hexagonal SnTa36Si17C18 (P-6m2) by r2SCAN -> bulk modulus K 233 GPa
MgTe (F-43m) by r2SCAN -> ΔEf -1.06 eV per atom [experiment: MgTe (P63mc): formation enthalpy = -208 kJ/mol (powder, tabulated experimental enthalpy)]
tetragonal barium hafnium oxide (Ba3HfO5) (I-42m) by r2SCAN -> magnetization M 0.00 μB/atom
Ta3B4 (Immm), (110) surface by r2SCAN -> vacuum work function 4.34 eV
Na3PO4 (P213) by r2SCAN -> calculated density 2.73 g/cm³, energy above the lowest-energy combination of other phases 54 meV per atom, cohesive energy of the solid 4.56 eV per atom [experiment: Na3PO4 (P-421c): cohesive energy = 3550.7 kJ/mol (enthalpy of atomisation at 298.15 K)]
orthorhombic thallium copper scandium sulfide (Tl5Cu4Sc10S20) (Cmcm) by r²SCAN+rVV10 -> magnetization M 0.00 μB/atom
Cu2AuO4 (C2/m) by r2SCAN (remark: the magnetic order is undecided) -> highest magnetic moment on any atom 0.29 μ_B, magnetization 0.00 T, unsigned degree of spin polarisation at EF 0.00 %, energy by which FM order is favored over the best competing order -1.3 meV per magnetic atom
monoclinic nickel silicide (NiSi3) (P21/m) by r²SCAN+rVV10 -> magnetization M 0.00 μB/atom
tetragonal intermetallic HfCu4Al8 (I4/mmm) by r2SCAN -> ΔEf -0.25 eV per atom
tetragonal intermetallic Fe2Au (I4/mmm) by r2SCAN -> mean atomic volume 13.8 A^3/atom
monoclinic AlMo3Si2N8H3O (Cm) by r²SCAN+D4 -> mean atomic volume 9.3 A^3/atom
hexagonal scandium ruthenium telluride (Sc6RuTe2) (P-62m) by r²SCAN+rVV10 -> mean atomic volume 21.8 A^3/atom
tetragonal rubidium mercury bromide (RbHgBr3) (P4/mmm) by r²SCAN+rVV10 -> calculated density 5.49 g/cm³, energy above the lowest-energy combination of other phases 13 meV per atom, cohesive energy of the solid 2.35 eV per atom
monoclinic Nb6ScMgLiO11(001) surface (P21/m) by r2SCAN -> surface energy γ 1.63 J m-2
Hf2Ti2C3H (C2/m) by r2SCAN -> mean atomic volume 11.4 A^3/atom
tetragonal Bi2O2Se (I4/mmm) by r²SCAN+rVV10 -> calculated density 9.58 g/cm³, energy above the lowest-energy combination of other phases -70 meV per atom, cohesive energy of the solid 3.81 eV per atom